Simulation summary

Task: estimate the PET-MAD-S 1.6 (machine-learned potential) result for InS [Pnnm] (-3% biaxial strain in the (010) plane).
Answer: volume 24 A^3/atom
In the lab, unstrained InS (Pnnm) shows a volume of 23.29 Å³/atom (diffraction).

Q: What does PBEsol+DMFT give for Cu3VSe3Te [R3m]?
A: The max. long-lived d moment (PM state) is 0.000 μ_B and the largest instantaneous d-shell magnetic moment is 1.820 μ_B.

Task: estimate the MACE-MPA-0 (machine-learned potential) result for AuScSi [F-43m, No. 216].
Answer: volume 20 A^3/atom
As measured, AuScSi (P-6m2) has a volume of 17.42 Å³/atom (diffraction).

Q: What does DFT-PBEsol give for CdZn3Pd3Ba3Si2 [Cm, No. 8] (remark: without LO-TO splitting)?
A: The highest Γ-point phonon frequency is 299 cm⁻¹.

Q: What does DFT (LDA) give for CaNaP [F-43m, No. 216]?
A: The bulk modulus B is 43 GPa.

Task: estimate the hybrid DFT (HSE06) result for InSc3LaN5 [Imm2, No. 44] (on the lattice of YSc3InN5).
Answer: theoretical band gap 1.1 eV

Q: What does DFT-PBEsol give for HgLaMg2P3 [P63/mmc, No. 194] (+2.4% uniaxial strain along [11-20])?
A: The unit-cell parameter a is 4.243 Å, the lattice constant c is 20.98 Å, the crystal density is 4.804 g/cc, the mean nearest-neighbor separation is 2.608 Å, the minimum distance from La to its nearest neighbors is 2.958 Å and the d_max from La to its first coordination shell is 2.996 Å.

Q: What does DFT (LDA) give for PbSe2 [I4/mcm, No. 140] (at 0.5 GPa) (remark: without LO-TO splitting)?
A: The highest Γ-point phonon frequency is 261 cm⁻¹.

Q: What does mBEEF give for La2LiO3H [Immm, No. 71]?
A: The theoretical band gap is 2.5 eV.

Task: estimate the DFT (r2SCAN) result for NiPtPdSi3 [R3m, No. 160].
Answer: minimum optical phonon frequency ω_min at the Γ point (imaginary modes negative) 76.62 cm⁻¹

Q: What does B3LYP give for kesterite-type SnZnCu2Se4?
A: The theoretical direct band gap is 1.051 eV.
As measured, SnZnCu2Se4 (I-4) has a band gap of 1.0 eV (direct).

Task: estimate the DFT-PBEsol result for AlZn2PdGd [Imm2, No. 44].
Answer: formation energy -0.5 eV atom⁻¹

Task: estimate the HSE06+BSE result for LuScAs2O8 [I-4m2] (+1.5% shear strain between [001] and [100]) (remark: doubtful).
Answer: E_B of the lowest-lying direct exciton 0.666 eV and index of refraction at 589 nm (excitons included) 1.974

Q: What does DFT-PBEsol give for In2BNAs2 [P3m1, No. 156]?
A: The elastic stiffness constant C33 is 186.6 GPa, the elastic stiffness constant C44 is 19.90 GPa, the polycrystalline Poisson's ratio ν (Hill average) is 0.345, the longitudinal sound velocity v_l (polycrystalline) is 4.463 km/s, the polycrystalline transverse sound velocity is 2.172 km/s and the Debye temperature Θ_D from the average sound velocity is 273.5 K.

Task: estimate the MACE-MPA-0 (machine-learned potential) result for Ba3Sc2ZrO9 [P-3m1] (+4.5% biaxial strain in the (11-20) plane).
Answer: ΔE vs. the undeformed cell 32.60 meV/atom and mean in-plane stress σ_∥ (positive = tensile) 7.174 GPa

Task: estimate the OFR2 result for SrNiAuCd [R3m].
Answer: formation energy -0.3 eV atom⁻¹

Q: What does DFT-PBEsol give for CdIn2SiO6 [R3] (+0.75% biaxial strain in the (0001) plane)?
A: The volume is 12 A^3/atom.

Task: estimate the DFT (r2SCAN) result for Zn4MgS4Se [R3m, No. 160] (+2% biaxial strain in the (0001) plane) (remark: without LO-TO splitting).
Answer: highest Γ-point phonon frequency 382 cm⁻¹

Q: What does HISS give for Na2CsNbO4 [I-42m] (-3% biaxial strain in the (001) plane)?
A: The theoretical band gap is 6.2 eV.

Q: What does DFT-PBEsol give for SiGe [P-6m2, No. 187]?
A: The formation energy is 0.0 eV atom⁻¹.

Q: What does vdW-DF-C09 give for Hg5S2Se2Te [R3m, No. 160]?
A: The volume is 29 A^3/atom.

Q: What does r2SCAN+SOC give for Tl3La3S3TeSe2 [Cm, No. 8]?
A: The direction-averaged hole mass m_h (harmonic mean) is 0.435 m_e and the mixing enthalpy with respect to R3m LaTlSSe and R3m LaTlSTe is 2.244 meV/atom.

Task: estimate the HISS result for AlY2Si2 [Immm, No. 71] (+1% biaxial strain in the (001) plane, other dimensions held) (remark: without LO-TO splitting).
Answer: highest Γ-point phonon frequency 384 cm⁻¹

Task: estimate the hybrid DFT (HSE06) result for NiMg2O3 [Immm, No. 71] (-1% uniaxial strain along [100]).
Answer: highest zone-center phonon frequency of the computed cell 584.3 cm⁻¹, maximum atom-resolved spin moment 1.716 μ_B, ΔE vs. the undeformed cell 0.920 meV/atom and stress along the uniaxial loading direction (positive for tension) -3.233 GPa